Task: estimate the HSE06 result for MgTaRuAu (F-43m) (on the lattice of MgTaRuIr).
Answer: theoretical VBM–CBM gap 0.00 eV

Q: What does optPBE-vdW give for CdPb4Se5 (I4/mmm)?
A: The electron band mass is 0.20 m₀.

Q: What does MACE-MPA-0 (machine-learned potential) give for Tl$_2$CdSiS$_4$ (I-42m) (on the lattice of Tl2CdGeS4)?
A: The elastic stiffness constant C$_{44}$ is 6.35 GPa, the polycrystalline Poisson's ratio ν (Hill average) is 0.330, the polycrystalline P-wave velocity is 2.693 km s⁻¹, the transverse wave speed c$_T$ in a polycrystalline solid is 1.357 km s⁻¹ and the Θ$_D$ (elastic) is 152.3 K.

Q: What does optB88-vdW give for Mo$_4$NbN$_4$ (I4/m) (remark: doubtful: it includes the strain energy of another functional's geometry)?
A: The formation energy from the elements is -0.55 eV/atom.

Task: estimate the r2SCAN result for BaAuN (C2/c) (remark: doubtful).
Answer: formation energy from the elements -0.48 eV/atom

Task: estimate the PBEsol result for VRu$_3$ (Pm-3m).
Answer: DOS within ~0.2 eV of E$_F$ 1.165 states/eV per atom, mean carrier speed at the Fermi energy 4.444 10⁵ m/s, G$_{VRH}$ 152.3 GPa, Hill-averaged Young's modulus 391.9 GPa, elastic stiffness constant C$_{11}$ 441.3 GPa and elastic stiffness constant C$_{12}$ 239.0 GPa

Task: estimate the PBEsol result for Mg$_2$Al$_2$CdS$_6$ (C2/m).
Answer: m$_h$* (harmonic average over directions) 0.640 m₀

Q: What does r2SCAN give for rokühnite (H$_4$FeO$_2$Cl$_2$)?
A: The magnetic moment is 0.44 μB/atom.
In experiments on it, the saturation moment per atom is 0.4722 μB (in a saturating field, 4 K, static-field magnetization).

Q: What does PET-OMat-S (machine-learned potential) give for Zr2WCo3AlGe2 (Pm) (remark: without LO-TO splitting)?
A: The highest optical phonon frequency at Γ is 393 1/cm.

Q: What does HSE06 give for FeSi$_5$ (I4/mcm) (-3% biaxial strain in the (001) plane)?
A: The volume per atom is 12.2 Å3/atom.

Task: estimate the HSE06 result for zinc telluride (+3.38% shear strain between [110] and [001]).
Answer: electron band mass 0.11 m₀
When unstrained ZnTe (F-43m) is measured, the electron mass is 0.124 m_e (conduction band edge).

Task: estimate the PBEsol result for Hg$_3$SeTe$_2$ (I-4m2) (at 6 GPa).
Answer: volume per atom 29.6 Å3/atom